Computed values

DD-r2SCANH gives BeZnS2 [P-4m2] a theoretical smallest direct gap of 4.724 eV. DFT (r2SCAN) gives orthorhombic CMo4N2Si [Pmm2] a λ of 0.523 and an electron MFP at 300 K of 4.718 nm. DFT (r2SCAN) gives Hf2IrSi2 [Immm] an enthalpy of formation of -0.99 eV/atom. GFN1-xTB (tight binding) gives α-Ti [P63/mmc] (+4.5% shear strain between [11-20] and [1-100]) a minimum optical phonon frequency ω_min at the Γ point (imaginary modes negative) of 150.8 cm⁻¹. WC gives tetragonal ordered Ti0.25Hf0.75 [P4/mmm] a near-Fermi-level density of states (DOS, window half-width ≈ 0.2 eV) of 1.700 states/eV per atom and a mean Fermi velocity ⟨vF⟩ of 3.094 10⁵ m/s. DFT (PBEsol) predicts that rhombohedral BeCd3S2Se2 [R3m] (+1% biaxial strain in (10-10), no Poisson relaxation) has a total energy per atom referenced to zero strain of 2.068 meV/atom and an avg. in-plane stress (+ = tension) of 1.381 GPa. rVV10 predicts that TaNb3Mo2C3 [P3m1] has a near-Fermi-level density of states (DOS, window half-width ≈ 0.2 eV) of 0.403 states/eV per atom. hybrid DFT (HSE06) predicts that tetragonal Mg2O4Si [I-42d] (pressure: 1.5 GPa) has a theoretical energy gap of 6.63 eV. In experiments on Mg2O4Si (forsterite, Pnma) at ambient pressure, the optical gap is 7.5 eV (single crystal, onset of absorption, possibly excitonic, band gap may be higher, optical transmission). DFT (PBEsol) predicts that trigonal Ga2In3N6Sc [P3m1] has a Debye temperature (elastic) of 433.9 K. hybrid DFT (HSE06) gives tetragonal InPt2SiSr2 [P4mm] a minimum optical phonon frequency ω_min at the Γ point (imaginary modes negative) of -41.76 cm⁻¹. SOGGA predicts that ScAlN2 [P4/nmm] (at 1.5 GPa) (remark: without LO-TO splitting) has a highest phonon wavenumber at q = 0 (without LO–TO splitting) of 774 cm⁻¹. hybrid DFT (HSE06) gives Ga3AlN4 [I-42m] (-4.5% uniaxial strain along [001]) a theoretical smallest direct gap of 3.595 eV. In the lab, Ga3AlN4 (alloy, P63mc) shows a band gap of 3.95 eV (film, 106 nm, 300 K, spectroscopic ellipsometry). DFT (PBEsol) gives NbC [P-6m2] a V/N of 11.3 Å³/atom. Experimentally, NbC (Fm-3m) has a volume of 11.16 Å³/atom (diffraction). CHGNet 0.3.0 (machine-learned potential) gives A15 Mo3Sn ((001) biaxial strain, ε = -1%) a minimum optical phonon frequency ω_min at the Γ point (imaginary modes negative) of 74.80 cm⁻¹. DFT (PBEsol) predicts that La2YNi2 [Cmmm] has a near-Fermi-level density of states (DOS, window half-width ≈ 0.2 eV) of 0.818 states/eV per atom, an arithmetic mean of the Voigt and Reuss shear moduli of 16.15 GPa, a modulus of elasticity (Hill average) of 44.30 GPa, a direction-averaged Drude plasma frequency of 3.104 eV, a ⟨ρλ⟩ (orientational average) of 19.84 10⁻¹⁶ Ω m² and a VRH Poisson's ratio of 0.371. DFT (PBEsol) predicts that tetragonal AuPd2V [P4/mmm] has a minimum optical phonon frequency ω_min at the Γ point (imaginary modes negative) of 77.42 cm⁻¹.